First-principles data

Formula  Space group  System  Functional  Remark  Result  measured
ordered Cd0.2Zn0.8S  P3m1, trigonal  +2% biaxial strain in the (0001) plane  DFT (PBEsol)  -  calculated energy gap 1.48 eV  Cd0.2Zn0.8S (alloy, F-43m): band gap = 3.25 eV (film, 190 nm, optical absorption)
CuSc2S3Se  P-6m2, hexagonal  +1.5% uniaxial strain along [11-20]  DFT-LDA  -  total magnetic moment per atom 0.05 μ_B/atom  -
TiSi2N4  R3m, rhombohedral  -  GFN1-xTB (tight binding)  -  harmonic average of the effective mass of holes over crystal directions 1.140 m_0  -
Ag2Mn2OF6  Fd-3m  -  PBE+U  -  formation energy -2.09 eV per atom  -
Sr2H3I  P-3m1, trigonal  +2% uniaxial strain along [1-100]  HSE06@PBE  -  calculated E_g (direct) 3.543 eV  -
SnGe2SeTe2  Cm, monoclinic  -  SevenNet-0 (machine-learned potential)  -  volume 28.8 Å3/atom  -
GaIn2SbAs2  P3m1, trigonal  -  PET-OMAD-S (machine-learned potential)  without LO-TO splitting  highest phonon wavenumber at q = 0 (without LO–TO splitting) 238 cm^-1  -
AlGaInAs3  Imm2, orthorhombic  -1.5% uniaxial strain along [010]  DFT (PBE)  -  unit-cell parameter a 4.162 Å; b 4.104 Å; lattice parameter c 17.80 Å; calculated density 4.766 g/cm³; mean nearest-neighbour distance 2.519 Å; shortest In–X distance (X in the first shell) 2.629 Å  -
HfO2  P4_2/nmc, tetragonal  +4.5% biaxial strain in the (001) plane  DFT (PBE)  -  energy relative to the unstrained structure 74.33 meV per atom; average in-plane stress (σ_xx + σ_yy)/2 (tensile > 0) 21.97 GPa  -
InCu2Ag  F-43m, cubic  at 6 GPa  DFT-LDA  -  electronic density of states near the Fermi level (within about 0.2 eV) 0.251 states/eV per atom; average Fermi velocity 13.26 10⁵ m/s  -
ordered ZnSe0.5Te0.5  P3m1, trigonal  -  PBE0  -  calculated E_g (direct) 1.806 eV  ZnSe0.5Te0.5 (alloy, F-43m): band gap = 2.3 eV
ZnPt6Li  P4/mmm, tetragonal  -  PET-OMAD-S (machine-learned potential)  -  volume 14.2 Å3/atom  -
Ni  -  -0.8% uniaxial strain along [001]  DFT-LDA  -  calculated energy gap 0.00 eV  unstrained Ni (Fm-3m): band gap = 0 eV (a metal, no gap)
ordered Hf0.5Zr0.5O2  Pmmn, orthorhombic  +3% uniaxial strain along [010]  DFT (PBE)  -  energy relative to the unstrained structure 6.300 meV per atom; uniaxial normal stress (compression negative) 5.964 GPa  -
α-GeSe  Pnma  -  GW (G0W0@PBE)  -  calculated E_g (direct) 1.259 eV  smallest direct gap = 1.15 eV (single crystal, room-temperature absorption)
ordered AlAs0.5Sb0.5  R3m, rhombohedral  -  DFT (PBE)  without LO-TO splitting  highest phonon wavenumber at q = 0 (without LO–TO splitting) 347 cm^-1  -
WHf2SiO8  P3m1  -  rev-vdW-DF2  -  volume 25.7 Å3/atom  -
Al5BN6  R3  -0.5% biaxial strain in the (0001) plane  PET-OMAD-S (machine-learned potential)  -  volume 9.5 Å3/atom  -
alpha-Sn  -  +1.5% biaxial strain in the (001) plane  DFT-LDA  -  softest optical mode frequency at q = 0 (negative if unstable) 188.3 cm^-1  -
TiMoTe4  C2/m  -1% uniaxial strain along [010]  rev-vdW-DF2  -  longest Ti–neighbour distance in the first coordination sphere 2.782 Å; average transverse strain 0.249 %  -
PtPdIn2  C2/m  -  DFT (PBEsol)  doubtful: it includes the strain energy of another functional's geometry  formation energy -0.33 eV per atom  -
ordered GaP0.5Sb0.5  R3m, rhombohedral  -3% biaxial strain in the (0001) plane  DFT (r2SCAN)  -  strain perpendicular to the (0001) plane 1.359 %  -
ZrMnO3  R-3, rhombohedral  -  hybrid DFT (HSE06)  -  calculated energy gap 4.35 eV  -
LaHfNO2  Pmma  at 9 GPa  revTPSS  -  electron band mass 0.47 m_0  -